We ran vdW-DF2 on V3S2 (I4/mmm) (remark: without LO-TO splitting) and found that its highest Γ-point phonon frequency is 372 cm-1.

We ran optB88-vdW on SnHgSeTe (Pmc21, #26) (remark: without LO-TO splitting) and found that its highest Γ-point phonon frequency is 159 cm-1.

When potassium peroxydicarbonate (R-3c, #167) is calculated with SevenNet-0 (machine-learned potential) (remark: without LO-TO splitting), the highest Γ-point phonon frequency is 1364 cm-1.

We ran MACE-MPA-0 (machine-learned potential) on Au2CuSbSe4 (I-42m) (at 2 GPa) (remark: without LO-TO splitting) and found that its highest Γ-point phonon frequency is 173 cm-1.

When MgSiPAs (I212121, #24) is calculated with DFT-r2SCAN (remark: without LO-TO splitting), the highest Γ-point phonon frequency is 464 cm-1.

When SnGeO4 (I-4m2, #119) is calculated with DFT-r2SCAN (remark: without LO-TO splitting), the highest Γ-point phonon frequency is 813 cm-1.

We ran DFT-r2SCAN on HfTiZn2 (P4mm, #99) (lattice parameters set to HfTiAg2 values) (remark: doubtful: differences from other cells or methods may come from unequal k-meshes, smearings or other settings; without LO-TO splitting) and found that its highest Γ-point phonon frequency is 230 cm-1.

We ran DFT-HSE06 on Li4Se3S (P3m1, #156) (shear strain of +3.6% between the [0001] and [11-20] directions) (remark: without LO-TO splitting) and found that its highest Γ-point phonon frequency is 376 cm-1.

We ran r²SCAN+D3(BJ) on InGa3Te3S (P3m1, #156) (biaxial ε∥ = +2%, (0001) plane) (remark: without LO-TO splitting) and found that its highest Γ-point phonon frequency is 285 cm-1.

When WV (Pm-3m, #221) is calculated with vdW-DF2 (remark: without LO-TO splitting), the highest Γ-point phonon frequency is 260 cm-1.

When BeSe (F-43m) is measured, the highest zone-centre phonon is 501 cm⁻¹ (film, Raman scattering). When B3 beryllium selenide (biaxial ε∥ = -2.4%, (111) plane) is calculated with GFN1-xTB (tight binding) (remark: without LO-TO splitting), the highest Γ-point phonon frequency is 592 cm-1.

When BeCdHgS3 (P3m1, #156) is calculated with DFT-PBEsol (remark: without LO-TO splitting), the highest Γ-point phonon frequency is 600 cm-1.

When InCu2Bi (Pmmn) is calculated with DFT-PBEsol (remark: without LO-TO splitting), the highest Γ-point phonon frequency is 222 cm-1.

We ran PET-OMat-S+D3(BJ) (machine-learned potential) on ScGa4N5 (I-4m2, #119) (remark: without LO-TO splitting) and found that its highest Γ-point phonon frequency is 714 cm-1.

When In5AlP4Sb2 (P3m1, #156) is calculated with DFT-r2SCAN (remark: without LO-TO splitting), the highest Γ-point phonon frequency is 423 cm-1.

We ran r²SCAN+D3(BJ) on Sc2GeSe4 (R-3m) (remark: without LO-TO splitting) and found that its highest Γ-point phonon frequency is 293 cm-1.

When Zn4S3Te (R3m, #160) (uniaxial strain ∥ [0001]: -3%) is calculated with PET-OMAD-S (machine-learned potential) (remark: without LO-TO splitting), the highest Γ-point phonon frequency is 347 cm-1.

When ZnHgTe2 (P3m1, #156) (under biaxial strain of +3% in the (11-20) plane, other dimensions fixed) is calculated with DFT-r2SCAN (remark: without LO-TO splitting), the highest Γ-point phonon frequency is 164 cm-1.

We ran SevenNet-l3i5 (machine-learned potential) on NbRh2Hg (I4/mmm, #139) (biaxial ε∥ = -2%, (001) plane) (remark: without LO-TO splitting) and found that its highest Γ-point phonon frequency is 174 cm-1.

We ran DFT-PBEsol on InAl3N4 (P3m1, #156) (uniaxial strain ∥ [0001]: +3%) (remark: without LO-TO splitting) and found that its highest Γ-point phonon frequency is 781 cm-1.

When CdZn3O4 (R3m, #160) (biaxial ε∥ = -0.8%, (11-20) plane) is calculated with SevenNet-l3i5 (machine-learned potential) (remark: without LO-TO splitting), the highest Γ-point phonon frequency is 553 cm-1.

We ran DFT-HSE06 on Ni3AgN (Pm-3m) (+1.5% biaxial strain in the (001) plane) (remark: without LO-TO splitting) and found that its highest Γ-point phonon frequency is 605 cm-1.

When Cd2HgZnSe3S (Pmm2, #25) (biaxial ε∥ = +1.2%, (001) plane) is calculated with DFT-PBEsol (remark: without LO-TO splitting), the highest Γ-point phonon frequency is 263 cm-1.

When MoCuPt (I4mm, #107) is calculated with DFT-PBEsol (remark: without LO-TO splitting), the highest Γ-point phonon frequency is 254 cm-1.

We ran DFT-r2SCAN on Fe4Pt5 (I4/mmm) (remark: without LO-TO splitting) and found that its highest Γ-point phonon frequency is 219 cm-1.

We ran DFT-PBEsol on Ta2Mn3Si (R-3m, #166) (remark: without LO-TO splitting) and found that its highest Γ-point phonon frequency is 504 cm-1.

We ran PET-OMAD-S (machine-learned potential) on TiHfNbC3 (Imm2) (remark: without LO-TO splitting) and found that its highest Γ-point phonon frequency is 665 cm-1.

When PtN2O2 (R-3m, #166) is calculated with SevenNet-l3i5+D3(BJ) (machine-learned potential) (remark: without LO-TO splitting), the highest Γ-point phonon frequency is 2419 cm-1.

We ran DFT (LDA) on ZrRhAs (F-43m) (remark: without LO-TO splitting) and found that its highest Γ-point phonon frequency is 233 cm-1.

We ran PET-OMat-S (machine-learned potential) on Ti3SnC (Pm-3m, #221) (remark: without LO-TO splitting) and found that its highest Γ-point phonon frequency is 614 cm-1.

When CaCo2Ge2 (I4/mmm, #139) is calculated with DFT-HSE06 (remark: without LO-TO splitting), the highest Γ-point phonon frequency is 315 cm-1.

We ran PBEsol+U+SOC on CdZn3STe3 (R3m, #160) (remark: without LO-TO splitting) and found that its highest Γ-point phonon frequency is 258 cm-1.